DFT results

Q: What does HSE06+D3 give for RhBr$_{3}$ in C2/m?
A: The calculated smallest valence-to-conduction band gap at the same k-point is 2.811 eV.

Task: estimate the HSE06 result for thortveitite-type Sc2Ge2O7 in C2/m.
Answer: calculated smallest valence-to-conduction band gap at the same k-point 6.383 eV

Q: What does PBEsol give for beta-ZrSi in Cmcm (+3% biaxial strain in the (010) plane, other dimensions held)?
A: The near-Fermi-level density of states (DOS, window half-width ≈ 0.2 eV) is 0.320 states/eV per atom, the energy difference ΔE with respect to the unstrained lattice is 33.37 meV atom⁻¹ and the direction-averaged in-plane stress σ$_{ip}$ (positive for tension) is 9.569 GPa.

Q: What does PBEsol give for BaF$_{2}$ in P-62m?
A: The volume is 17.3 Å^3/atom.
In the lab, BaF2 (Fm-3m) shows a volume of 19.86 Å³/atom (diffraction).

Q: What does HSE06 give for NiTaP2 in P63/mmc (remark: without LO-TO splitting)?
A: The maximum zone-center phonon frequency (no LO-TO splitting) is 375 cm⁻¹.

Q: What does MACE-MPA-0 (machine-learned potential) give for Heusler Co2MnGa in Fm-3m?
A: The min. optical phonon freq. at Γ (imag. as negative) is 206.8 cm⁻¹.

Q: What does PBEsol give for LiIrTe$_{2}$ in P6$_{3}$/mmc (remark: doubtful)?
A: The average high-frequency dielectric constant is 18.16 and the static refractive index n(0) averaged over directions is 4.262.

Task: estimate the r2SCAN+D3(BJ)-ATM result for Ga3BP4 in R3m (+2% uniaxial strain along [0001], other dimensions held) (remark: doubtful).
Answer: average high-frequency dielectric constant 9.685 and static refractive index n(0) averaged over directions 3.112

Task: estimate the PBEsol result for CsCa$_{4}$P$_{2}$As in P4/mmm.
Answer: calculated smallest valence-to-conduction band gap at the same k-point 0.746 eV

Q: What does r2SCAN give for B$_{2}$NP in P-4m2 (at p = 6 GPa)?
A: The volume is 8.4 Å^3/atom.

Q: What does r2SCAN+SOC give for CaNi$_{4}$O$_{8}$ in R-3m?
A: The magnetic moment per atom is 0.15 Bohr magnetons per atom.

Task: estimate the LAK result for ordered Cd$_{0.75}$Hg$_{0.25}$S$_{0.5}$Te$_{0.5}$ in P3m1 (at p = 6 GPa).
Answer: calculated smallest valence-to-conduction band gap at the same k-point 0.350 eV

Q: What does HSE06+D3 give for yellow HgI$_{2}$ in Cmc2$_{1}$?
A: The calculated smallest valence-to-conduction band gap at the same k-point is 3.357 eV.
As measured, HgI2 (tetragonal (red), P42/nmc) has a band gap of 2.1 eV (single crystal).

Q: What does N12 give for AgPbSeF in P4/nmm?
A: The volume is 19.7 Å^3/atom.

Task: estimate the HLE16 result for CdZrSeO$_{6}$ in P312 (using the CdTiSeO$_{6}$ cell parameters).
Answer: calculated smallest valence-to-conduction band gap at the same k-point 2.659 eV

Q: What does PBEsol give for IrGa$_{2}$ in Immm?
A: The enthalpy of formation is -0.37 eV/atom.